Task: estimate the r2SCAN meta-GGA result for K2PbHgCl6 (R3).
Answer: volume 30.8 Å³ per atom

Q: What does DFT-LDA give for YSbOS2 (P4/nmm)?
A: The volume is 19.4 Å³ per atom.

Task: estimate the HSE06 hybrid DFT result for InAgZn (P-6m2) (remark: without LO-TO splitting).
Answer: highest zone-center phonon 161 cm⁻¹

Q: What does HSE06 hybrid DFT give for trigonal Ba3Bi2 (P-3m1)?
A: The lowest optical phonon at the zone centre (negative if imaginary) is 49.32 cm⁻¹.

Q: What does PET-OMAD-S (machine-learned potential) give for tetragonal BeCdSn2Bi4 (I-4) (remark: without LO-TO splitting)?
A: The highest zone-center phonon is 422 cm⁻¹.

Task: estimate the DFT-LDA result for tetragonal Hf2RhCu3 (P4mm) (remark: doubtful: it includes the strain energy of another functional's geometry).
Answer: formation energy -0.36 eV per atom

Q: What does HSE06 hybrid DFT give for cubic RhPdCuAl (F-43m) (6 GPa) (remark: without LO-TO splitting)?
A: The highest zone-center phonon is 296 cm⁻¹.

Q: What does PET-OMat-S (machine-learned potential) give for monoclinic Ca2N2F (C2/c) (+2% (001) biaxial strain) (remark: without LO-TO splitting)?
A: The highest zone-center phonon is 1196 cm⁻¹.

Task: estimate the DFT (PBEsol) result for rhombohedral GaAl3BP5 (R3m) (under biaxial strain of +2% in the (0001) plane, other dimensions fixed) (remark: doubtful).
Answer: static dielectric constant 11.8

Q: What does BEEF-vdW give for MoZn2 (R-3m) (on the lattice of MoPd2)?
A: The density of states within about 0.2 eV of the Fermi level is 0.569 states/eV per atom and the mean Fermi velocity is 4.741 10⁵ m/s.

Q: What does r2SCAN meta-GGA give for monoclinic Nb5Ga (P2/m) (uniaxially strained by +1.5% along [100])?
A: The lattice constant a is 4.539 Å, the lattice constant b is 3.424 Å, the lattice constant c is 7.147 Å, the density is 8.424 g/cm³, the mean distance to the nearest neighbour is 2.807 Å and the shortest distance from Nb to its first shell of neighbours is 2.769 Å.

Q: What does optB88-vdW give for L12 HfIr3?
A: The formation energy is -0.84 eV per atom.

Task: estimate the DFT (PBEsol) result for Ca3BSbO3 (P63/mmc).
Answer: lowest optical phonon at the zone centre (negative if imaginary) 61.02 cm⁻¹, mean electronic relative permittivity 5.579, mean lattice thermal conductivity at 300 K 2.287 W/(m K), lattice thermal conductivity across the c axis at 300 K 2.010 W/(m K), mean lattice thermal conductivity at 300 K with a single isotope of each element 2.320 W/(m K) and long-wavelength refractive index (mean over directions) 2.362

Q: What does MACE-MPA-0 (machine-learned potential) give for monoclinic Ta2W2CN3 (Pm)?
A: The formation energy is -0.56 eV per atom.

Q: What does r2SCAN meta-GGA give for LiTiIrSn (F-43m)?
A: The calculated smallest direct gap is 1.718 eV.

When unstrained AgAlS2 (I-42d) is measured, the volume is 20.80 Å³/atom (diffraction).
Q: What does r2SCAN meta-GGA give for chalcopyrite silver aluminum sulfide (uniaxially strained by -2% along [001])?
A: The volume is 21.1 Å³ per atom.

Task: estimate the r2SCAN meta-GGA result for tetragonal Ba2Lu2O5 (P4/mmm) (under biaxial strain of +3% in the (001) plane, other dimensions fixed) (remark: without LO-TO splitting).
Answer: highest zone-center phonon 716 cm⁻¹

Task: estimate the DFT (PBEsol) result for rhombohedral Pd3SnSe5 (R3).
Answer: volume 19.7 Å³ per atom

Task: estimate the DFT (PBEsol) result for TaWNb2C4 (Pmm2) (on the lattice of TaWMo2C4).
Answer: calculated band gap 0.00 eV

Q: What does DFT (PBEsol) give for triclinic LiSn2Br5 (P1)?
A: The volume is 31.8 Å³ per atom.

Task: estimate the HISS result for triclinic ZnGaAlSeS2Te (P1).
Answer: elastic Debye temperature 295.6 K

Q: What does HSE06 hybrid DFT give for cubic Mg2AuCu (Fm-3m)?
A: The density of states within about 0.2 eV of the Fermi level is 0.237 states/eV per atom and the mean Fermi velocity is 14.08 10⁵ m/s.

Q: What does AK13 give for orthorhombic NaO2Cl (Cmcm)?
A: The electron effective mass is 1.28 electron masses.

When GeSe2 (P21/c) is measured, the band gap is 2.5 eV (crystalline).
Task: estimate the DD-r2SCANH result for tetragonal germanium diselenide (GeSe2) (I-42d).
Answer: calculated smallest direct gap 3.093 eV

Q: What does vdW-DF give for monoclinic TaAg2In (P2/m)?
A: The volume is 20.1 Å³ per atom.

Task: estimate the DFT (PBEsol) result for rhombohedral ordered GaP0.6Sb0.4 (R3m) (under biaxial strain of +3% in the (11-20) plane, other dimensions fixed) (remark: without LO-TO splitting).
Answer: highest zone-center phonon 328 cm⁻¹

Q: What does DFT-LDA give for hexagonal ordered Sn0.5Ge0.5 (P-6m2) (uniaxially strained by +0.75% along [0001])?
A: The density of states within about 0.2 eV of the Fermi level is 0.037 states/eV per atom, the energy relative to the unstrained cell is 0.585 meV/atom and the uniaxial stress, positive in tension is 0.916 GPa.

Q: What does vdW-DF-cx give for Y2Co2RhPb (C2/m)?
A: The density of states within about 0.2 eV of the Fermi level is 0.996 states/eV per atom, the spin polarisation near the Fermi level is -33.85 % and the largest spin moment on one atom is 0.412 μB.

Task: estimate the DFT (PBEsol) result for MgCdZnO3 (Imm2).
Answer: volume 13.1 Å³ per atom

Task: estimate the PBEsol+SOC result for tetragonal BaMgTl3 (I-4m2).
Answer: density of states within about 0.2 eV of the Fermi level 0.358 states/eV per atom

Q: What does DFT (PBEsol) give for orthorhombic CdPbSe2 (Pmc21)?
A: The hole mass (harmonic mean over directions) is 0.553 m_e.

Q: What does revTPSS give for hexagonal SrCu3Si2 (P6/mmm)?
A: The volume is 15.7 Å³ per atom.